DFT results

According to linear response in PBEsol, Ru2ZrGa (Fm-3m) has an electron-phonon mass enhancement parameter λ of 0.43.
At the r2SCAN meta-GGA level, CdIn2P3H3Se (No. 36) shows a formation energy per atom of -0.28 eV/atom.
At the r2SCAN+rVV10 level, KBe2Br3Cl2 (No. 8) shows a total magnetic moment per atom of 0.00 μB/atom.
According to optB86b-vdW, LiCaN (No. 62) has a volume of 14.1 Å³ per atom.
According to r2SCAN meta-GGA, Ba2FeNbO6 (No. 123) has a theoretical density of 6.43 g/cm³ and a decomposition energy (negative if stable) of 9 meV atom⁻¹.
At the r2SCAN meta-GGA level, BaMg2Pb2 (No. 129) shows a planar-surface αs of 46 %, a −Re(ε)/Im(ε) at a wavelength of 532 nm of 0.00, a R at 532 nm of 54 % and a luminous transmittance in daylight (10 nm film) of 19 %.
In experiments on LiCl (Fm-3m), the volume is 17.00 Å³/atom (diffraction). At the r2SCAN meta-GGA level, LiCl (P42/mnm) shows a volume of 21.3 Å³ per atom.
According to r2SCAN with spin-orbit coupling, Cs2PbSe2 (No. 15) has a CBM spin splitting (r2SCAN) of 0.000 meV, a valence-band-edge spin splitting calculated with r²SCAN of 0.000 meV, a Rashba parameter at the conduction band minimum (r2SCAN) of 0.00 eV Å, a r2SCAN Rashba coefficient αR at the valence band maximum of 0.00 eV Å and a valley splitting Δv of the valence band edge at the r²SCAN level of 0.000 meV.
At the r2SCAN, of the electrons alone, at long wavelengths level, K2HgF4 (No. 139) shows an optical anisotropy Δn of 0.047 and a real part of the refractive index of 1.518.
At the Boltzmann equation in PET-MAD, on a structure that the potential relaxed and DFT didn't level, OsP2 (No. 11) (temperature: 300) shows a coherence fraction κC/κL at 300 K (MLIP, BTE) of 0.0 %, a relative weight of the four-phonon channel in the scattering of phonons that carry heat, from MLIP-based Boltzmann transport at 300 K of 3 % and a κ-weighted median phonon MFP (MLIP, BTE, 300 K) of 192.9 nm.
At the r2SCAN meta-GGA level, Lu3YB4 (R-3m) (remark: the magnetic order is undecided) shows a total magnetic moment per atom of 0.03 μB/atom.
At the AMSET (r2SCAN's bands fitted to HSE06's, with spin-orbit coupling) level, Ba2MgCdTe4 (No. 26) (temperature: 300, bands: hse06, carriers: electrons, doping: 19) shows an AMSET-calculated electron mobility μe at 300 K of 26 cm²/(V s), a second-best-axis μn at 300 K computed with AMSET of 26 cm²/(V s), a ratio of POP to total scattering rate for electrons in the pristine crystal at T = 300 K of 100 %, a 1/τ_POP (electrons, pure crystal, 300 K) of 166.2 per ps, an electron mobility at n = 10¹⁹ cm⁻³ and 300 K (AMSET) of 68 cm²/(V s) and an electrical conductivity at an electron concentration of 10¹⁹ cm⁻³ and 300 K (AMSET) of 109 S/cm.
According to r2SCAN meta-GGA, CaZnSi (No. 194) has a theoretical density of 3.51 g/cm³, a decomposition energy (negative if stable) of -73 meV atom⁻¹, a cohesive energy of 3.27 eV/atom and a total DOS at the Fermi energy of 0.14 per eV per atom.
According to GGA-PBEsol, WGeSi (P4/nmm) has a bulk resistivity at room temperature of 11.8 μΩ-cm.
According to r2SCAN+rVV10, PdPt2In2Ga (No. 65) has a volume of 19.4 Å³ per atom.
According to r2SCAN meta-GGA, HfTaAlC (No. 187) has a formation energy per atom of -0.69 eV/atom.